{"compound": "Ag2HgSnS2Te2", "space_group": "C2", "system": "As substituting for S, 1 in 8", "method": "r2SCAN", "a-axis lattice constant [Å]": 13.86, "unit-cell edge length b [Å]": 6.074, "length of lattice vector c [Å]": 6.082, "doped-site bond distance d_avg, averaged over the 4 nearest neighbours [Å]": 2.558, "change in cell volume per atom [%]": 0.445}
{"compound": "Y₅InTe₄ (yttrium indium telluride)", "system": "(001) film, slab thickness of about 9 Å, surface indexed in the ordered cell", "method": "PBEsol", "a-axis lattice constant [Å]": 9.648, "mean nearest-neighbor separation [Å]": 2.967, "z_max − z_min of the atomic positions [Å]": 6.434}
{"compound": "Mn-Ru-Co-Ga compound MnRuCoGa", "space_group": "F-43m", "method": "r2SCAN", "a-axis lattice constant [Å]": 5.841}
{"compound": "MgHg₃Zn₂Te₆ (magnesium mercury zinc telluride)", "space_group": "P3m1", "system": "In incorporated on the Hg sublattice (site 1 of 3), 1 in every 9 substituted", "method": "r2SCAN", "a-axis lattice constant [Å]": 4.554, "length of lattice vector c [Å]": 22.18, "doped-site bond distance d_avg, averaged over the 4 nearest neighbours [Å]": 2.848, "change in cell volume per atom [%]": 1.087}
{"compound": "NiTeO", "space_group": "P4/nmm", "system": "N incorporated on the O sublattice, 12.5% N-doped", "method": "r2SCAN", "a-axis lattice constant [Å]": 3.760, "length of lattice vector c [Å]": 7.539, "doped-site bond distance d_avg, averaged over the 4 nearest neighbours [Å]": 1.848, "change in cell volume per atom [%]": -0.735}
{"compound": "Ra-Ca-Bi compound Ra₂CaBi₂", "space_group": "Cc", "system": "Rb incorporated on the Ra sublattice (5-fold site), 1 in every 12 substituted", "method": "r2SCAN", "a-axis lattice constant [Å]": 5.273, "unit-cell edge length b [Å]": 19.84, "length of lattice vector c [Å]": 9.067, "doped-site bond distance d_avg, averaged over the 5 nearest neighbours [Å]": 3.885, "change in cell volume per atom [%]": 0.448}
{"compound": "Sr2YSbO6", "space_group": "R-3", "system": "Hf substituting for Y, 14.3% Hf", "method": "r2SCAN", "a-axis lattice constant [Å]": 5.867, "length of lattice vector c [Å]": 14.16, "doped-site bond distance d_avg, averaged over the 6 nearest neighbours [Å]": 2.093, "change in cell volume per atom [%]": -0.182}
{"compound": "CaMoO₃ (calcium molybdenum oxide)", "space_group": "Pnma", "method": "r2SCAN", "a-axis lattice constant [Å]": 5.577, "unit-cell edge length b [Å]": 7.762, "length of lattice vector c [Å]": 5.420, "experiment": "a = 5.582, b = 7.78, c = 5.451 Å (diffraction, on the paper's own axes)"}
{"compound": "Cs₂SiF₆", "space_group": "Fm-3m", "method": "r2SCAN", "a-axis lattice constant [Å]": 8.864, "experiment": "a = 8.89 Å"}
{"compound": "Cu-Sn compound Cu₃Sn", "space_group": "P6₃/mmc", "system": "Mn incorporated on the Cu sublattice, 16.7% Mn-doped", "method": "r2SCAN", "a-axis lattice constant [Å]": 5.595, "length of lattice vector c [Å]": 4.304, "doped-site bond distance d_avg, averaged over the 12 nearest neighbours [Å]": 2.738, "change in cell volume per atom [%]": 3.619}
{"compound": "two-layer pseudowollastonite (CaSiO3)", "space_group": "C2/c", "system": "In substituting for Ca (site 2 of 2), 1 in 6", "method": "HSE06", "a-axis lattice constant [Å]": 11.91, "unit-cell edge length b [Å]": 6.886, "length of lattice vector c [Å]": 10.60, "doped-site bond distance d_avg, averaged over the 8 nearest neighbours [Å]": 2.639, "change in cell volume per atom [%]": 1.364}
{"compound": "HoCoGe₂ (holmium cobalt germanide)", "space_group": "Cmcm", "method": "PBEsol", "a-axis lattice constant [Å]": 4.110, "unit-cell edge length b [Å]": 16.50, "length of lattice vector c [Å]": 4.062, "density [g/cm3]": 8.902, "mean nearest-neighbor separation [Å]": 2.472, "shortest interatomic distance [Å]": 2.237}